Formula	Symmetry	Case	Functional	Result	observed
YScF6	P-3m1	-	GGA-PBE	unit-cell edge length a 3.873 Å; unit cell dimension c 8.433 Å; mass density 3.756 g/cm3; mean nearest-neighbour distance 2.173 Å	-
alpha-TiNBr	-	+0.75% biaxial strain in the (001) plane	PBE+D3(BJ)	unit-cell edge length a 3.372 Å; b-axis lattice constant 3.954 Å; unit cell dimension c 8.217 Å; mass density 4.297 g/cm3; mean nearest-neighbour distance 2.207 Å; minimum first-shell coordination distance d_min of Ti 2.009 Å	TiNBr (Pmmn): a = 3.349, b = 3.927, c = 8.332 Å (diffraction, on the paper's own axes)
NaLi2Bi3S6	C2/m	-1.5% biaxial strain in the (010) plane	GGA-PBE	unit-cell edge length a 6.860 Å; b-axis lattice constant 12.15 Å; unit cell dimension c 6.803 Å; mass density 5.327 g/cm3; mean nearest-neighbour distance 2.753 Å; minimum first-shell coordination distance d_min of S 2.728 Å	-
tetragonal SrRuO₃	I4/mcm, #140	-1.5% biaxial strain in the (001) plane	GGA-PBEsol	unit-cell edge length a 5.406 Å; unit cell dimension c 8.017 Å; mass density 6.709 g/cm3; mean nearest-neighbour distance 2.075 Å; minimum first-shell coordination distance d_min of Sr 2.516 Å; distance from Sr to its farthest first-shell neighbor 3.052 Å	unstrained SrRuO3 (orthorhombic, Pnma): density = 6.484 g/cm³
Ta3CoGa2C	Fd-3m	-	GGA-PBE	unit-cell edge length a 11.59 Å	-
SrTiO₃	P4mm, #99	-	GGA-PBEsol	unit-cell edge length a 3.888 Å; unit cell dimension c 3.903 Å; mass density 5.164 g/cm3; mean nearest-neighbour distance 2.074 Å	SrTiO3 (Pm-3m): density = 5.123 g/cm³ (298 K)
MnCoAlSi	F4̄3m, #216	-0.75% uniaxial strain along [111]	GGA-PBE	unit-cell edge length a 5.631 Å; mass density 6.285 g/cm3; mean nearest-neighbour distance 2.420 Å; minimum first-shell coordination distance d_min of Al 2.426 Å; distance from Al to its farthest first-shell neighbor 2.442 Å; average Poisson strain 0.191 %	-
Ga₃B₃N₄P₂	P6̄m2, #187	-	rev-vdW-DF2	unit-cell edge length a 3.222 Å; unit cell dimension c 20.41 Å; mass density 3.254 g/cm3; mean nearest-neighbour distance 1.860 Å	-